Q: What does LDA give for the (001) surface of lacunar spinel Nb4GaSe8 (film 15.5 angstroms in thickness)?
A: The calculated band gap is 0.00 eV.
In the lab, bulk Nb4GaSe8 (cubic lacunar spinel (high-temperature phase), F-43m) shows a band gap of 0.12 eV (single crystal, four-probe dc resistivity).

Task: estimate the GGA-PBEsol result for the (100) surface of orthorhombic Cd3SeTe2 (Imm2) (film 6.8 angstroms in thickness).
Answer: surface energy 0.31 J m⁻²

Q: What does PET-OMat-S (machine-learned potential) give for tetragonal CdMgO2 (P4/mmm)?
A: The volume per atom is 12.0 Å^3/atom.

Q: What does HSEsol give for the (001) surface of β-TaNO (P21/c) (film 5.1 angstroms in thickness)?
A: The calculated band gap is 2.98 eV.
Experiment gives bulk TaNO (P21/c) a band gap of 2.4 eV.

Q: What does HSE06@PBE give for a freestanding sheet of monoclinic GaIn3Te4 (Pm) (2-layer-thick film)?
A: The calculated minimum direct band gap is 1.484 eV.

Q: What does GLLB-SC give for a freestanding sheet of ScSbS2Te?
A: The calculated band gap is 2.42 eV.

Task: estimate the SevenNet-0 (machine-learned potential) result for BeGeAsP (Pm).
Answer: volume per atom 18.9 Å^3/atom

Task: estimate the HSE06@PBE result for the (100) surface of Al3PAs2 (I-4m2) (8.0 Å film).
Answer: calculated band gap 1.94 eV